According to PET-MAD-S 1.6 (machine-learned potential), LiScTe2 (R-3m) has an average volume per atom of 26 Å³ per atom.
At the GGA-PBEsol level, Ti3Au (P4/mmm) (-1% biaxial strain in the (001) plane) shows an average volume per atom of 16 Å³ per atom. In experiments on unstrained Ti3Au (Pm-3m), the volume is 17.83 Å³/atom (diffraction).
At the r2SCAN meta-GGA level, Ca2AlGeP (P2_1/m, #11) shows an average volume per atom of 24 Å³ per atom.
At the rVV10 level, CuAgAl2C2O2Cl8 (P1, #1) (+1.5% uniaxial strain along [010]) shows an average volume per atom of 24 Å³ per atom.
At the r2SCAN meta-GGA level, LaAl2Si2 (P-3m1, #164) shows an average volume per atom of 22 Å³ per atom.
At the r²SCAN+rVV10 level, VSeTe (P3m1, #156) shows an average volume per atom of 23 Å³ per atom.
According to PET-OMAD-S (machine-learned potential), Au6In (C2/m, #12) has an average volume per atom of 17 Å³ per atom.
At the rev-vdW-DF2 level, ScZrV2Sb2 (I4mm, #107) shows an average volume per atom of 19 Å³ per atom.
According to GGA-PBEsol, SnPtO4 (P2/m) has an average volume per atom of 11 Å³ per atom.
At the DFT-LDA level, ordered HgSn0.5Si0.5As2 (I-4, #82) (-1% biaxial strain in the (001) plane) shows an average volume per atom of 25 Å³ per atom.
According to r²SCAN+SOC, BaCuZnGa2 (I-4m2, #119) has an average volume per atom of 21 Å³ per atom.
At the r²SCAN+SOC level, Ta3Nb3As3Sb2P (C2) (at 6 GPa) shows an average volume per atom of 18 Å³ per atom.